First-principles data

Compound & Space group & Case & Theory & Remark & Highest phonon wavenumber at q = 0 (without LO–TO splitting) [cm⁻¹] & experiment \\
\hline
Sb2SSeTe & R3m & - & PET-MAD-S 1.6+D3(BJ) (machine-learned potential) & without LO-TO splitting & 245 & - \\
In$_3$P$_2$As & No. 156 & - & GFN1-xTB (tight binding) & without LO-TO splitting & 337 & - \\
MgSiO$_3$ & No. 161 & +2.4% (0001) biaxial strain & DFT-PBE & without LO-TO splitting & 773 & unstrained MgSiO3 (R-3): highest zone-centre phonon = 802 cm⁻¹ (powder, 293 K, Raman spectroscopy) \\
cuprite Cu$_2$O & - & - & DFT-r2SCAN & without LO-TO splitting & 654 & highest zone-centre phonon = 79 meV, or 637 cm⁻¹ (Γ4- (Γ15-) mode) \\
In$_2$Pt & No. 225 & at 4 GPa & DFT-r2SCAN & without LO-TO splitting & 150 & - \\
Sc4Ga3AlN8 & Pm & - & PET-OMAD-S (machine-learned potential) & without LO-TO splitting & 708 & - \\
Ti$_2$LaLiO$_6$ & No. 121 & - & MACE-MPA-0 (machine-learned potential) & without LO-TO splitting & 808 & - \\
Mg3Zn3P4 & P-43m & - & PET-OMat-S (machine-learned potential) & without LO-TO splitting & 304 & - \\
wurtzite AlAs & No. 186 & uniaxial strain ∥ [1$\bar{1}$00]: +1.5%, transverse dimensions constant & CHGNet 0.3.0 (machine-learned potential) & without LO-TO splitting & 245 & unstrained AlAs (zinc blende, F-43m): highest zone-centre phonon = 363 cm⁻¹ (Raman) \\
SnAg & No. 187 & lattice fixed to that of AgAl & MACE-MPA-0 (machine-learned potential) & without LO-TO splitting & 251 & - \\
Sn$_2$ZnMgO$_6$ & No. 146 & - & MACE-MPA-0 (machine-learned potential) & without LO-TO splitting & 596 & - \\
PbTiSr$_2$O$_6$ & No. 123 & - & DFT-PBE & without LO-TO splitting & 727 & - \\
NbHfCSi & No. 160 & - & PET-OMAD-S (machine-learned potential) & without LO-TO splitting & 627 & - \\
MoTaN & No. 160 & - & DFT-PBE & without LO-TO splitting & 602 & - \\
ZrTeO$_4$ & No. 65 & - & DFT-PBEsol & without LO-TO splitting & 680 & - \\
SiSn & No. 51 & -1% [010] uniaxial strain & DFT (LDA) & without LO-TO splitting & 409 & - \\
2H-InAs & - & +1% (0001) biaxial strain & DFT-PBEsol & without LO-TO splitting & 205 & InAs (P63mc): highest zone-centre phonon = 217.2 cm⁻¹ (nanostructure, 78 K, Raman scattering) \\
ZrHf & No. 187 & +3% (0001) biaxial strain & PET-MAD-S 1.6 (machine-learned potential) & without LO-TO splitting & 137 & - \\
NiCo$_2$Fe & No. 25 & - & MEAM (force field) & without LO-TO splitting & 293 & - \\
In2TeS & Ima2 & - & DFT-PBEsol & without LO-TO splitting & 297 & - \\
LiGaTe2 & R-3m & - & DFT-PBEsol & without LO-TO splitting & 266 & LiGaTe2 (I-42d): highest zone-centre phonon = 340 cm⁻¹ (Raman and infrared spectra) \\
hcp Mg & P63/mmc & +3% biaxial strain in the (10-10) plane, other dimensions held & PET-OMAD-S (machine-learned potential) & without LO-TO splitting & 219 & unstrained Mg (hcp, P63/mmc): highest zone-centre phonon = 7.23 THz, or 241 cm⁻¹ (290 K, Γ3+ mode, from force-constant fit to measured phonon data) \\
InY$_2$N$_3$ & No. 71 & - & DFT-PBE & without LO-TO splitting & 495 & - \\
trigonal Te & No. 152 & +1% (0001) biaxial strain & DFT-PBE & without LO-TO splitting & 131 & unstrained Te (P3221): highest zone-centre phonon = 141 cm⁻¹ (Raman at room temperature) \\